First-principles data

According to HSE06 hybrid DFT, Ga₂Sr₃O₆ in I4/mmm has a calculated least direct gap of 3.57 eV and a calculated band gap with spin-orbit coupling of 2.85 eV. According to HSE06 hybrid DFT, GaHgSbTe in R3m has a calculated least direct gap of 0.22 eV and a calculated band gap with spin-orbit coupling of 0.00 eV. According to HSE06 hybrid DFT, VMgO₃ in P1̄ has a calculated least direct gap of 3.05 eV. According to HSE06 hybrid DFT, NaBa2IO6 in Fm-3m has a calculated least direct gap of 4.48 eV and a calculated band gap with spin-orbit coupling of 4.49 eV. At the HSE06 hybrid DFT level, Ga₂Ag₂Se₃S in C2 shows a calculated least direct gap of 1.65 eV and a calculated band gap with spin-orbit coupling of 1.61 eV. According to HSE06 hybrid DFT, K4UO5 in I4/m has a calculated least direct gap of 4.30 eV, a calculated band gap with spin-orbit coupling of 3.85 eV, a density of 4.21 g/cm³ and an energy above competing phases of 25 meV/atom. At the HSE06 hybrid DFT level, In₂BaO₄ in P2₁/c shows a calculated least direct gap of 2.71 eV and a calculated band gap with spin-orbit coupling of 2.71 eV. When it is measured, the band gap is 2.8 eV (monoclinic, powder, diffuse reflectance). According to HSE06 hybrid DFT, KSbSe₂ in P1̄ has a calculated least direct gap of 2.10 eV. According to HSE06 hybrid DFT, orthorhombic TaNaO₃ in Pnma has a calculated least direct gap of 4.17 eV, a calculated band gap with spin-orbit coupling of 4.06 eV, a density of 7.12 g/cm³ and an energy above competing phases of -51 meV/atom. In the lab, it shows a band gap of 4.1 eV (orthorhombic, direct), a band gap of 4.0 eV (perovskite, powder, diffuse reflectance) and a density of 7.119 g/cm³ (perovskite type, X-ray cell volume). At the HSE06 hybrid DFT level, Rb2Pb2Se3 in P21/c shows a calculated least direct gap of 1.99 eV. According to r²SCAN+U, Fe2V4O13 in P21/c has a calculated least direct gap of 2.63 eV. At the HSE06 hybrid DFT level, B1 SrS shows a calculated least direct gap of 3.99 eV, a calculated band gap with spin-orbit coupling of 3.43 eV, a density of 3.61 g/cm³ and an energy above competing phases of -360 meV/atom. Measurements on it find a smallest direct gap of 4.83 eV (NaCl type, single crystal, 2 K, direct gap at X point), a band gap of 4.1 eV (298 K) and a density of 3.7 g/cm³ (cubic, 288 K). According to HSE06 hybrid DFT, Ag2HgGeTeSe3 in Cm has a calculated least direct gap of 0.39 eV and a calculated band gap with spin-orbit coupling of 0.33 eV. At the HSE06 hybrid DFT level, TaCuO₃ in R3̄c shows a calculated least direct gap of 2.14 eV and a calculated band gap with spin-orbit coupling of 2.06 eV. In experiments on TaCuO3 (R-3c), the band gap is 2.23 eV (powder, diffuse reflectance). According to HSE06 hybrid DFT, Tb₂BaO₄ in Pnma (remark: 4f levels left out) has a calculated least direct gap of 4.72 eV. According to HSE06 hybrid DFT, MgB₄ in Pnma has a calculated least direct gap of 1.09 eV. At the r²SCANh level, tetragonal InTlTe₂ shows a calculated least direct gap of 1.46 eV, a calculated band gap with spin-orbit coupling of 1.21 eV, a density of 7.01 g/cm³ and an energy above competing phases of -75 meV/atom. Experiment gives it a band gap of 0.86 eV (indirect). According to HSE06 hybrid DFT, Cu2CdSnTe2Se2 in Fmm2 has a calculated least direct gap of 0.45 eV and a calculated band gap with spin-orbit coupling of 0.33 eV. At the HSE06 hybrid DFT level, Sm₂BaO₄ in Pnma (remark: 4f levels left out) shows a calculated least direct gap of 4.62 eV. At the HSE06 hybrid DFT level, Hg₃Rb₂Se₄ in Ibam shows a calculated least direct gap of 2.22 eV. At the HSE06 hybrid DFT level, CaC₂-III in C2/m shows a calculated least direct gap of 4.11 eV. According to HSE06 hybrid DFT, KHoC₂O₆ in C2/c (remark: 4f levels left out) has a calculated least direct gap of 6.28 eV and a calculated band gap with spin-orbit coupling of 6.26 eV. According to HSE06 hybrid DFT, zinc blende ZnSe in F4̄3m has a calculated least direct gap of 2.47 eV and a calculated band gap with spin-orbit coupling of 2.33 eV. When it is measured, the band gap is 2.58 eV (298 K, direct) and the band gap is 2.7 eV (bulk). At the HSE06 hybrid DFT level, Cu2Ga2Se3S in C2 shows a calculated least direct gap of 1.54 eV and a calculated band gap with spin-orbit coupling of 1.50 eV. When CuGaS0.5Se1.5 (alloy, I-42d) is measured, the band gap is 1.87 eV (experimental value quoted from Samanta).